Calculations on a neutral Zn-on-In antisite in cubic ZnIn2S4 [Fd-3m] (28-atom cell, from the pure elements) with MACE-MPA-0 (machine-learned potential) yield a formation energy E<sub>f</sub> of 0.68 eV. Calculations on a sheet of Pb2Sn2S3O with PET-MAD-S 1.6 (machine-learned potential) (remark: doubtful: the cell and its end members may not have kept one structure) yield an enthalpy of mixing from the two-dimensional end members PbSnO<sub>2</sub> and PbSnS<sub>2</sub> of the same structure type of 86.81 meV atom⁻¹. Calculations on the (10-10) surface of Pd5Ni [P-3m1] (7.2 Å film) with GGA-PBE yield a total magnetic moment per atom of 0.40 Bohr magnetons per atom. With GGA-PBE, we obtain for the (11-20) surface of Ga5P3As2 [R3m] (7.9 Å film) an ionization potential of 5.20 eV. With r²SCAN, we obtain for the (110) Cd<sub>3</sub>SeS<sub>2</sub> surface [Cmc2<sub>1</sub>] (18.8 Å film) an ionization potential of 6.22 eV. With PBE+D3(BJ), we obtain for an isolated sheet of titanium tin sulfide (TiSn<sub>2</sub>S<sub>6</sub>) [C2/m] (2 layers) a conduction-band effective mass of 1.01 m_0. With PBE+D3(BJ), we obtain for an isolated sheet of vanadium tin sulfide (VSn<sub>4</sub>S<sub>10</sub>) [C2/m] (2 layers) (remark: doubtful: the cells may differ in a second way, such as a distortion that only some of them made, so their differences needn't come from the stated change) an ionization potential of 5.95 eV. With GGA-PBE, we obtain for chalcopyrite CuGaS<sub>2</sub> a volume per atom of 19.1 Å³/atom. When it is measured, the volume is 18.75 Å³/atom (diffraction). With HSE06@PBE, we obtain for Ba<sub>2</sub>Sr<sub>3</sub>Ta<sub>2</sub>Nb<sub>2</sub>O<sub>15</sub> [P3m1] a calculated band gap E<sub>g</sub> of 4.98 eV. Calculations on an isolated sheet of GeSb<sub>2</sub>Se<sub>2</sub>Te<sub>2</sub> [R3m] (2 layers) with rVV10 (remark: doubtful) yield an electron affinity of 4.66 eV. Calculations on W3Ge2Si4 [Fmm2] with PET-OMat-S (machine-learned potential) yield a volume per atom of 14.2 Å³/atom. With r²SCAN, we obtain for a neutral missing B atom (next to 4 P) in B<sub>3</sub>P<sub>2</sub>As [I-4m2] (30-atom cell) (remark: doubtful: the moment doesn't fit the electron count, so bands are partly filled on this k-mesh) a net spin magnetic moment per cell of 1.519 Bohr magnetons and a maximum spin magnetic moment on a single atom of 0.141 Bohr magnetons. Calculations on the (0001) ilmenite MgSnO<sub>3</sub> surface (14.1 Å film) with LDA yield a surface energy per unit area of 1.22 J m⁻². Calculations on the (110) surface of CoAg2Cu [P4mm] (7.7 Å film) with LDA (remark: doubtful: it includes the strain energy of another functional's geometry) yield a surface energy per unit area of 1.56 J m⁻². Calculations on a (0001) surface slab of Co (about 10 Å thick, with Pd for the outermost Co) with LDA yield an electronic density of states near the Fermi level (within about 0.2 eV) of 1.099 states/eV per atom, a spin polarization near the Fermi level of -63.75 % and a maximum spin magnetic moment on a single atom of 1.711 Bohr magnetons. Calculations on the (101) surface of gamma-TiAl [P4/mmm] (4.6 Å film) with r²SCAN yield a mean distance to the closest neighbouring atom of 2.760 Å, a height difference between the highest and lowest nuclei in the film of 2.366 Å and a smallest interatomic separation of 2.706 Å. Calculations on LaY intermetallic [R3m] with r²SCAN yield an electronic density of states near the Fermi level (within about 0.4 eV) of 1.441 states/eV per atom. Calculations on the (100) face of Ag<sub>2</sub>Cd intermetallic [Immm] (9.1 Å film) with GGA-PBE yield an electronic density of states near the Fermi level (within about 0.2 eV) of 0.351 states/eV per atom. With r²SCAN, we obtain for strontium calcium titanium oxide (SrCaTi<sub>2</sub>O<sub>6</sub>) [I-42m] a formation energy per atom of -3.44 eV per atom. With r²SCAN, we obtain for the (11-20) face of yttrium aluminum nitride (YAlN<sub>2</sub>) [P3m1] (6.9 Å film) (remark: doubtful: it includes the strain energy of another functional's geometry) a surface energy per unit area of 0.83 J m⁻². With PET-OMat-S (machine-learned potential), we obtain for PbGeCl<sub>4</sub> [C2/m] a volume per atom of 26.7 Å³/atom. Calculations on a neutral missing Sn atom in perovskite BaSnO<sub>3</sub> (35-atom cell) with GGA-PBEsol yield a mean radial displacement of the defect's first coordination shell (positive outward) of 0.119 Å and a largest host-atom relaxation distance of 0.202 Å. Calculations on a neutral Si-on-Ta antisite in TaSiAs [P4/nmm] (24-atom cell) with GGA-PBE yield an electronic density of states near the Fermi level (within about 0.4 eV) of 0.313 states/eV per atom. Calculations on cesium scandium thallium chloride (Cs<sub>2</sub>ScTlCl<sub>6</sub>) [Fm-3m] with B3LYP yield a calculated band gap E<sub>g</sub> of 4.87 eV.